A film, in (001) orientation, of Ti5O2 (approx. thickness 8 Å, V instead of the outermost Ti) was studied in hybrid DFT (HSE06), where its workfunction equals 3.20 eV.
Pt substituting for Cu in MgHfCu4 in F-43m (1 in 16) was studied in DFT (r2SCAN), where its N(E) within ~0.4 eV of E_F equals 0.428 states/eV per atom.
Within optB88-vdW, a neutral Ir monovacancy (V_Ir) in Ir2Zn2B in P4/mbm (40-site supercell) is found to have a N(E) within ~0.4 eV of E_F of 0.308 states/eV per atom.
Within DFT-PBEsol, Ga2InP2As in Pmm2 is found to have a m_h* (harmonic average over directions) of 0.130 m0.
Within DFT (LDA), Au4Ag2Cd2Sn in C2/m (remark: doubtful: it includes the strain energy of another functional's geometry) is found to have a ΔE_f of -0.06 eV per atom.
Within r2SCAN+D4, a sheet of CaSb2F12 in C2 (1 layer) is found to have an electron effective mass of 0.97 m0.
Within PBEsol+U, Cu substituting for In in spinel CdIn2O4 in Fd-3m (1 in 8) is found to have a total spin magnetic moment of the cell of 2 Bohr magnetons and a maximum site-projected spin moment of 0.903 Bohr magnetons.
A (100)-oriented surface of FeCoHfSi2 in I-4m2 (7.5 Å thick film) was studied in DFT (r2SCAN), where its calculated bandgap energy equals 0.00 eV.
A neutral Si monovacancy (V_Si) (site 6 of 6) in SnSi3C2Ge2 in P3m1 (48-atom simulation cell, with respect to the elemental phases) was studied in PET-OMat-S (machine-learned potential), where its formation energy E_f equals 1.59 eV.
Within DFT (r2SCAN), a (010)-oriented surface of Zr6IrCu5 in Cmmm (20.4 Å thick film) (remark: doubtful: the cells may differ in a second way, such as a distortion that only some of them made, so their differences needn't come from the stated change) is found to have a surface energy σ of 1.72 J/m2.
A S substitutional on N (S_N) in alpha-lithium nitride (1/8 substitution) was studied in DFT-PBEsol, where its energy of substitution equals -1.13 eV.
A Ba substitutional on Sr (Ba_Sr) (9-fold site) in Sr4Nb3O10 in I4/mmm (1/8 substitution) was studied in DFT (r2SCAN) (remark: doubtful: the cell, or its vacuum, may be too small for this result), where its average distance from the dopant site to its 9 nearest neighbors equals 2.796 angstrom.
LaZnPS in R-3m was studied in MACE-MPA-0 (machine-learned potential), where its bulk elastic modulus equals 65 GPa.
Within DFT-PBEsol, neutral antisite Ni on the Ga sublattice (Ni_Ga) (next to 3 Ni and 3 Pd) in La2Pd3NiGa2 in P3m1 (32-atom simulation cell, with respect to the elemental phases) is found to have a formation energy E_f of 1.13 eV.
Within DFT (r2SCAN), a neutral P monovacancy (V_P) in NaGeP in R3m (48-site supercell) is found to have a mean radial displacement of the defect's first coordination shell (positive outward) of -0.131 angstrom and a largest displacement magnitude among host-lattice atoms of 0.136 angstrom.
Within DFT (r2SCAN), a (001)-oriented surface of Ti2W2C3 in C2/m (5.1 Å thick film) is found to have a N(E) within ~0.2 eV of E_F of 0.606 states/eV per atom.
LiZrRhSn in F-43m was studied in N12 (remark: doubtful: it includes the strain energy of another functional's geometry), where its ΔE_f equals -0.83 eV per atom.
Neutral antisite In on the Cu sublattice (In_Cu) (site 2 of 4) in HfCu8In3 in P1 (36-atom simulation cell, with respect to the elemental phases) was studied in DFT (r2SCAN), where its formation energy E_f equals 1.33 eV.
RuAl2 in Fddd was studied in DFT-PBEsol (remark: doubtful: the gap is so narrow that the bands may be crossed or inverted), where its calculated bandgap energy equals 0.06 eV. In experiments on it, the band gap is 0.3 eV (polycrystal, 95% dense, Arrhenius fit of resistivity above 500 K).
Within SG4, ScNiSn in F-43m is found to have a N(E) within ~0.4 eV of E_F of 0.934 states/eV per atom.
Within PET-OMat-S (machine-learned potential), Hg substituting for Tl (9-fold site) in GdTl9Te6 in I4/m (1 in 18) is found to have an energy of substitution of 0.68 eV.
Within DFT (r2SCAN), La4As3N in Pm-3m is found to have a ρ of 6.030 g/cm^3, an average nearest-neighbor distance of 3.013 angstrom, an a-axis lattice constant of 6.026 angstrom, an average distance between N and its 6 nearest neighbours of 3.013 angstrom and an average distance between As and its 6 nearest neighbours of 3.013 angstrom.
A (010)-oriented surface of InGa4AsSb4 in Cm (4.3 Å thick film) was studied in PET-MAD-S 1.6 (machine-learned potential), where its surface energy σ equals 0.45 J/m2.
Within MS0, ordered Hg0.5Zn0.5Se in Pmn21 is found to have a calculated largest energy gap near the Fermi level of 0.213 eV and a calculated electronic gap between occupied and empty levels of 0.213 eV.